When the (11-20) surface of CdSnAs2 in R-3m (7.9 Å film) is calculated with RPBE, the work function φ is 4.5 eV.

We ran r²SCAN on a Sb-on-Ge substitution in Ge3N4 in I-43d (1 in 12) and found that its net μ_spin per cell is 0.926 Bohr magnetons and its largest local magnetic moment (spin contribution) is 0.142 Bohr magnetons.

We ran PBE on the (001) surface of NiSi in Pmmn (9.4 Å film) and found that its surface energy per unit area is 1.5 J m⁻².

We ran PBE on the yttrium scandium aluminum nitride YSc2AlN4 in Pmmm (remark: doubtful: the gap is so narrow that the bands may be inverted) and found that its average electron effective mass is 0.27 m_e.

We ran MACE-MPA-0 (machine-learned potential) on the sodium lutetium oxide NaLuO2 in I41/amd and found that its bulk modulus is 101 GPa.

When ordered NiGe0.5Si0.5 (010) in Pmc21 (16.9 Å film) is calculated with PBEsol, the average DOS within approximately ±0.2 eV of the Fermi level is 0.427 states/eV per atom.

In the lab, bulk HfO2 (monoclinic, P21/c) shows a smallest direct gap of 5.61 eV (powder, 300 K, diffuse reflectance). When the (100) surface of HfO2 in P42/nmc (8.9 Å film) is calculated with LAK, the calculated lowest direct bandgap is 3.717 eV.

When ordered Ga0.5Al0.5P0.75As0.25 (010) in Cm (7.9 Å film) is calculated with r²SCAN, the electron affinity is 4.1 eV.